Nb2IrPtSi2 in P21/c, 2 + 2 superlattice by HSE → volume per atom 14.8 Å³ per atom
Ga2PtPdLa2N2 in P-4m2, No. 115, 1/1 superlattice by BEEF-vdW → DOS near EF (about ±0.4 eV) 0.346 states/eV per atom
CrTi2HfC2N2 in Cm, 2 + 2 superlattice by GGA-PBEsol → enthalpy of formation -1.14 eV/atom
Hf4ZnSn in P4/mmm, 1 + 1 superlattice by GGA-PBEsol → bulk modulus K 112 GPa
HgZn3MnZr in R3m, No. 160 by GGA-PBEsol → enthalpy of formation -0.01 eV/atom
ordered SrCuAl0.5Ga0.5N in P2_1/m, No. 11, 2/2 superlattice by r²SCAN → enthalpy of formation -0.55 eV/atom
CdSiAsP in I2_12_12_1, No. 24, 1/1 superlattice by GGA-PBEsol → volume per atom 22.3 Å³ per atom
ordered GeAs0.5P0.5 in Amm2, No. 38, 1/1 superlattice by WC → DOS near EF (about ±0.4 eV) 0.264 states/eV per atom
GeAs in I4mm, No. 107 by GGA-PBEsol → DOS near EF (about ±0.4 eV) 0.266 states/eV per atom
TaMoC2 in P-6m2, 1 + 1 superlattice by HSE → DOS near EF (about ±0.4 eV) 0.400 states/eV per atom
CrVB2 in C2/m, No. 12, 2/2 superlattice by r²SCAN → enthalpy of formation -0.65 eV/atom
CoSiGe in P4/nbm, 2 + 2 superlattice by SevenNet-l3i5 (machine-learned potential) → volume per atom 13.4 Å³ per atom
ordered ZnInAsSe0.5S0.5 in Pm, No. 6, 1/1 superlattice by HSE → volume per atom 25.3 Å³ per atom
Zr2Fe7 in C2/m by PET-OMat-S (machine-learned potential) → bulk modulus K 151 GPa
RhIr2Co2 in P4/m, No. 83, 1/1 superlattice by MS-B86bl → net spin moment 0.73 μB/atom
MnVNbZr in Pmma, No. 51, 2/2 superlattice by r²SCAN → mean interatomic distance between vanadium and its 13 nearest neighbouring atoms 2.819 Å
WS2 in R-3m, No. 166 by r2SCAN+D3(BJ) → density 7.655 g/cm³, average nearest-neighbor distance 2.416 Å, a-axis lattice constant 3.203 Å, c 18.16 Å, mean interatomic distance between tungsten and its 6 nearest neighbouring atoms 2.416 Å; vs measured: WS2 (2H, P63/mmc): density = 7.75 g/cm³
Rh2Ti in C2/m, No. 12 by HSE → volume per atom 14.1 Å³ per atom
ZrBaAs2 in P6_3/mmc, No. 194 by r²SCAN → volume per atom 26.8 Å³ per atom
ordered NbZr0.5Ti0.5Si2 in Pm, No. 6 by SevenNet-0 (machine-learned potential) → Hill-averaged shear modulus GH 57.16 GPa, VRH Young's modulus 151.8 GPa, maximum phonon frequency at Γ (simulation cell) 371.7 1/cm, Poisson's ratio νH in the Hill approximation 0.328, aggregate compressional wave velocity VP 6.262 km s⁻¹, shear sound speed (polycrystalline) 3.170 km s⁻¹
Ni2Co3Fe3 in P2/m, No. 10, 1/1 superlattice by PET-OMat-S (machine-learned potential) → bulk modulus K 169 GPa
Cs2HfF4Br2 in C2/m by HSE (remark: doubtful: it relaxed to a cell whose proportions differ from the given one's by over 8%) → calculated energy band gap 6.14 eV
CdTe in P63/mmc by MS2 → DOS near EF (about ±0.4 eV) 0.272 states/eV per atom
Ga2Mg2S5, nanosheet by MACE-MPA-0 (machine-learned potential) (remark: doubtful: it includes the strain energy of another functional's geometry) → enthalpy of formation -1.01 eV/atom
ordered ZnSe0.5S0.5 in P-4m2, No. 115, 4/4 superlattice by PET-OMat-S (machine-learned potential) → volume per atom 21.9 Å³ per atom
Pd4YCaSi2P2 in P4mm, No. 99, 1/1 superlattice by LAK (remark: doubtful: the k-mesh, or the interpolation on it, may be too coarse) → DOS near EF (about ±0.4 eV) 0.391 states/eV per atom
Cd2Co2AuRhTa2 in P-4m2, No. 115, 2/2 superlattice by GGA-PBEsol → density 13.71 g/cm³, average nearest-neighbor distance 2.695 Å, a-axis lattice constant 4.116 Å, c 14.37 Å, mean interatomic distance between rhodium and its 12 nearest neighbouring atoms 2.765 Å, mean interatomic distance between gold and its 12 nearest neighbouring atoms 2.818 Å
CoMnW4Ti2 in P-4m2, No. 115, 1/1 superlattice by r²SCAN → net spin moment 0.19 μB/atom
AlPdCaSi in R3m, No. 160 by PET-OMat-S (machine-learned potential) → volume per atom 20.7 Å³ per atom
cubic SrF2 in Fm-3m, No. 225 by r²SCAN → volume per atom 16.2 Å³ per atom; vs measured: volume = 16.26 Å³/atom (diffraction)
ordered Zr0.5Ti0.5S0.5Se1.5 in Cm, No. 8 by r2SCAN+D3(BJ) → volume per atom 23.2 Å³ per atom
epsilon-Fe3N by GGA-PBEsol → net spin moment 1.46 μB/atom; vs measured: saturation moment per atom = 1.5 μB (spontaneous magnetisation)